CuVGe2O6 in C2/c, no. 15 / PBE+U / V/N 12.0 Å3/atom
BiNbO4 (bismuth orthoniobate) in I-4m2, no. 119, at a pressure of 15 GPa / DFT (r2SCAN) / V/N 14.7 Å3/atom [expt.: BiNbO4 (P-1) at ambient pressure: volume 13.55 Å³/atom (diffraction)]
PbSrSb4O12 in P-31m, no. 162 / DFT-PBEsol / V/N 14.5 Å3/atom
Sc4InN5 in Immm, no. 71, (100) in-plane biaxial strain of -0.75% / DFT-PBEsol / V/N 11.3 Å3/atom
GeTi3O8 in C2, no. 5 / DFT-PBE / V/N 23.9 Å3/atom
Ag2Cu2Al3 in I4mm, no. 107 / DFT-PBEsol / V/N 14.4 Å3/atom
B1 magnesium monoxide / SCAN / V/N 9.3 Å3/atom [expt.: volume 9.34 Å³/atom (diffraction)]
AgCrS2 in C2/m, +2.4% biaxial strain in the (001) plane / DFT-PBEsol / V/N 18.4 Å3/atom [expt.: unstrained AgCrS2 (R3m): volume 18.11 Å³/atom (diffraction)]
WVO4 in Pmma, no. 51, [100] axis strained uniaxially by -1% / DFT-PBE / V/N 17.4 Å3/atom
MgCd5S3Se3 in P3m1 / DFT-PBE / V/N 27.4 Å3/atom
TiWPtCu in P4mm, no. 99 / EAM (force field) (remark: doubtful: it relaxed to a cell whose proportions differ from the given one's by over 8%) / V/N 15.0 Å3/atom
GaTa in Cmmm, no. 65 / DFT (r2SCAN) / V/N 16.5 Å3/atom
WReS2Te2 in P3m1, no. 156 / rVV10 / V/N 21.9 Å3/atom
CoNiCu2 in P4mm, no. 99 / DFT-PBE / V/N 11.4 Å3/atom
CaCdIn10 in P6/mmm, no. 191 / DFT (r2SCAN) / V/N 28.7 Å3/atom
Ge9Si in R3m, -1.5% biaxial strain in the (0001) plane / DFT-PBEsol / V/N 21.9 Å3/atom
TaNbP2 in P-6m2, at 4 GPa / DFT (r2SCAN) / V/N 15.6 Å3/atom
α-stannous sulfide in Pnma, no. 62 / DFT (LDA) / V/N 23.1 Å3/atom [expt.: volume 24.31 Å³/atom (diffraction)]
ZrRuN2 in R-3m, no. 166, [11-20] axis strained uniaxially by -3% / SevenNet-0+D3(BJ) (machine-learned potential) / V/N 10.7 Å3/atom
BaSi (barium monosilicide) in Cmcm, no. 63, at a pressure of 0.5 GPa / DFT (r2SCAN) / V/N 31.4 Å3/atom [expt.: BaSi (Cmcm) at ambient pressure: volume 30.97 Å³/atom (diffraction)]
Ag2Mg2CO in R3m / DFT-PBE / V/N 14.8 Å3/atom
Si5Ge3 in P-43m, no. 215, [110] axis strained uniaxially by -0.75% / DFT-PBEsol / V/N 21.0 Å3/atom
Hg6SSe5 in P3m1 / DFT (r2SCAN) / V/N 29.1 Å3/atom
PdTeSe in P3m1, no. 156, (11-20) in-plane biaxial strain of +1% / rev-vdW-DF2 / V/N 23.1 Å3/atom